* InSb (indium antimonide), (111) plane strained biaxially by +1.5%: r²SCAN strain energy per atom 4.174 meV per atom, mean in-plane stress σ∥ (positive = tensile) 1.280 GPa
* D022 Ni₃W: AM05 theoretical VBM–CBM gap 0.00 eV
* chalcopyrite silver gallium sulfide (I4̄2d, no. 122), -0.75% [001] uniaxial strain: DD-r²SCANH theoretical VBM–CBM gap 2.64 eV [experiment: unstrained AgGaS2 (I-42d): band gap = 2.73 eV]
* BiFe₂O₈Sb (Immm, no. 71), +0.8% [100] uniaxial strain: HSE magnetization M 0.00 μ_B/atom
* Ni₅SeZn (P4/mmm, no. 123): SevenNet-l3i5 (machine-learned potential) heat of formation -0.10 eV atom⁻¹
* Cu₂GeTe₄Zn (I4̄2m, no. 121), +1.5% [100] uniaxial strain: r²SCAN lowest zone-centre optic mode frequency (negative when imaginary) 55.31 cm^-1
* Al2PAs (Pmn21): GGA-PBEsol volume per atom 21.6 Å³/atom
* KNaO (P4/nmm, no. 129): HSE lattice constant a 3.989 Å, unit-cell parameter c 6.220 Å, ρ 2.620 g cm⁻³, mean nearest-neighbour distance 2.471 Å [experiment: a = 4.002, c = 6.214 Å (powder and single-crystal diffraction)]
* Al₂BaHg₂Mg (P3̄m1, no. 164): r²SCAN volume per atom 25.0 Å³/atom
* Hg₄MgS₄Se (R3m, no. 160): PET-OMAD-S (machine-learned potential) volume per atom 25.4 Å³/atom
* AsNY₂ (P4/mmm, no. 123), 2.5 GPa: r²SCAN lattice constant a 3.803 Å, unit-cell parameter c 5.412 Å, ρ 5.660 g cm⁻³, mean nearest-neighbour distance 2.689 Å, shortest As nearest-neighbour distance 2.689 Å, longest center-to-vertex distance in the As coordination polyhedron 2.706 Å
* As₃B₃GaP (Cm, no. 8): r²SCANh theoretical VBM–CBM gap 1.00 eV
* CuMg₄Ni (I422, no. 97): GGA-PBEsol volume per atom 17.1 Å³/atom
* Eu2Cu2SiGe (P-6m2), on the lattice of Ca2Cu2SiGe: GGA-PBEsol lowest zone-centre optic mode frequency (negative when imaginary) 74.62 cm^-1
* Fe₂Si (diiron silicide) (P3̄m1, no. 164), ε_biax = +1% in the (0001) plane, all other strains zero: HISS (remark: doubtful) strain energy per atom 3.004 meV per atom, mean in-plane stress σ∥ (positive = tensile) 3.885 GPa
* Sb₂Se₃ (antimony selenide) (P2₁/m, no. 11): GGA-PBEsol volume per atom 28.4 Å³/atom [experiment: Sb2Se3 (Pnma): volume = 27.09 Å³/atom (diffraction)]
* F₆RbTc (Fm3̄m, no. 225), (110) plane strained biaxially by +3%: HSE (remark: doubtful) theoretical lowest direct band-gap energy E_dir 2.157 eV
* tetragonal rutile tin dioxide, (110) plane strained biaxially by -3%: mBEEF volume per atom 11.6 Å³/atom [experiment: unstrained SnO2 (P42/mnm): volume = 11.97 Å³/atom (diffraction)]
* GeN₂Ni (P6₃/mmc, no. 194): DFT-LDA theoretical VBM–CBM gap 0.00 eV
* As₂GaIn₄Sb₃ (R3m, no. 160): GGA-PBEsol heat of formation -0.11 eV atom⁻¹
* Mo₂SSe₇Sn₂ (P3m1, no. 156): GGA-PBEsol (remark: doubtful: it includes the strain energy of another functional's geometry) heat of formation -0.25 eV atom⁻¹
* RbZnP (P4/nmm): r²SCAN heat of formation -0.49 eV atom⁻¹
* Ge₂LaPd₂Zr (P3̄m1, no. 164): optPBE-vdW heat of formation -0.87 eV atom⁻¹
* BCNa (P6₃/mmc, no. 194), (0001) plane strained biaxially by +3%: r²SCAN+D3(BJ)-ATM strain energy per atom 28.68 meV per atom, mean in-plane stress σ∥ (positive = tensile) 15.33 GPa